In the lab, GeO2 (P42/mnm) shows a volume of 9.23 Å³/atom (diffraction). SevenNet-0+D3(BJ) (machine-learned potential) predicts that β-quartz germanium(IV) oxide has a volume of 16.5 Å3/atom. MACE-MPA-0+D3(BJ) (machine-learned potential) gives Mg$_{4}$ZrSnO$_{8}$ in P2/m ((001) plane strained biaxially by +3%) a volume of 11.9 Å3/atom.